tetragonal RuCu3Al4 in P4/mmm, No. 123 by HSE12s => bulk modulus 141 GPa
WCo5 in Cmmm by PBEsol+DMFT => largest screened d-shell local moment in the paramagnetic phase 0.383 μ_B, largest unscreened (instantaneous) d-shell local moment 1.500 μ_B, mass enhancement factor 1.639
tetragonal YbTaO4 in I41/amd, No. 141 by PBEsol => bulk modulus 149 GPa
Ba2AuN in Cmcm by r²SCAN => lattice constant a 3.873 Å, b-axis length 19.98 Å, c-axis length 5.667 Å, theoretical density 7.354 g/cm3, mean nearest-neighbour distance 2.855 Å, min. N–1NN distance 2.704 Å
tetragonal Ta3Sb4 in I4/mmm, No. 139 by LAK => electronic density of states near the Fermi level (within about 0.2 eV) 0.426 states/eV per atom
Fe4MnGa5 in P4/mmm by PBEsol => theoretical density 8.683 g/cm3, mean nearest-neighbour distance 2.484 Å, lattice constant a 2.874 Å, c-axis length 14.52 Å, mean distance between the manganese site and the 8 closest atoms 2.564 Å
D022 Ni3Al by PBEsol => elastic stiffness coefficient c33 232.6 GPa, elastic stiffness coefficient c44 137.8 GPa, polycrystalline Poisson's ratio ν (Hill average) 0.331, longitudinal sound speed in the polycrystalline material 6.297 km/s, polycrystalline shear wave velocity 3.166 km/s, Debye temperature derived from elastic moduli 476.1 K [lab value: Ni3Al (L1_2, Pm-3m): Poisson's ratio = 0.3; Ni3Al (Pm-3m): Debye temperature = 391 K (calorimetric, specific heat)]
trigonal CdMg7S6Se2 in P3m1, No. 156, biaxially strained by +1% in the (0001) plane by PBEsol => reciprocal of the direction-averaged inverse hole effective mass 0.647 m_0, E(ε) − E(0) 1.317 meV per atom, average in-plane stress (σxx + σyy)/2 (tensile > 0) 0.938 GPa
tetragonal K2NaLaF6 in P4/mbm, No. 127 by r²SCAN => formation energy per atom -3.5 eV atom⁻¹
hexagonal MoNi5 in P-62m, No. 189 by OFR2 => formation energy per atom 0.0 eV atom⁻¹
trigonal Hg2Cd6S7Se in P3m1, No. 156, biaxially strained by +1% in the (11-20) plane by r²SCAN => E(ε) − E(0) 1.101 meV per atom, average in-plane stress (σxx + σyy)/2 (tensile > 0) 0.778 GPa
thiourea (CH4N2S) phase VI by r2SCAN+D3(BJ) => lattice constant a 7.170 Å, b-axis length 24.93 Å, c-axis length 5.576 Å, theoretical density 1.522 g/cm3, mean nearest-neighbour distance 1.141 Å, min. S–1NN distance 1.709 Å
hexagonal ZrFe2Sb in P63/mmc, No. 194 by PET-OMat-S (machine-learned potential) (remark: not the ground state) => arithmetic mean of the Voigt and Reuss shear moduli 56.79 GPa, E_Hill 148.0 GPa, elastic stiffness coefficient c11 214.6 GPa, elastic stiffness coefficient c12 86.17 GPa, elastic stiffness coefficient c13 80.15 GPa, elastic stiffness coefficient c33 203.5 GPa
orthorhombic ZrTaNb6 in Amm2, No. 38, +3.6% [001]/[010] shear strain by r²SCAN => electronic density of states near the Fermi level (within about 0.2 eV) 1.426 states/eV per atom, E(ε) − E(0) 1.605 meV per atom, shear stress σs 0.801 GPa
rhombohedral Pt5Au3 in R-3m, No. 166 by HSE06 (remark: doubtful) => electronic density of states near the Fermi level (within about 0.2 eV) 0.540 states/eV per atom
monoclinic SrClI in C2/m, No. 12 by LDA (remark: doubtful: it includes the strain energy of another functional's geometry) => formation energy per atom -2.4 eV atom⁻¹
orthorhombic SnClF3 in Cmcm, No. 63, P = 3 GPa by r2SCAN+D3(BJ) => volume 16 Å3/atom
monoclinic Ag3SbTe4 in C2/m, No. 12 by PET-MAD-S 1.6 (machine-learned potential) => arithmetic mean of the Voigt and Reuss shear moduli 12.07 GPa, E_Hill 33.02 GPa, polycrystalline Poisson's ratio ν (Hill average) 0.368, longitudinal sound speed in the polycrystalline material 2.811 km/s, polycrystalline shear wave velocity 1.286 km/s, Debye temperature derived from elastic moduli 143.5 K
tetragonal CrCoPt2 in P4/mmm, No. 123, biaxially strained by +4.5% in the (001) plane by MACE-MPA-0 (machine-learned potential) => E(ε) − E(0) 47.81 meV per atom, average in-plane stress (σxx + σyy)/2 (tensile > 0) 10.60 GPa
cubic TaPdCuIn in F-43m, No. 216 by LAK => formation energy per atom 0.0 eV atom⁻¹
cubic Pu4As3P in Pm-3m, No. 221, +1.5% biaxial strain in (001), no Poisson relaxation by PBEsol => net magnetization 2.5 μB/atom
In2Au2Sn in P3m1 by RPA@r2SCAN => formation energy per atom 0.0 eV atom⁻¹
rhombohedral LaPt5 in R3m, No. 160 by PET-OMat-S (machine-learned potential) => volume 18 Å3/atom [lab value: LaPt5 (P6/mmm): volume = 18.42 Å³/atom (diffraction)]
tetragonal Ca5Ga4Sn in P4/mmm, No. 123 by MACE-MPA-0 (machine-learned potential) => bulk modulus 35 GPa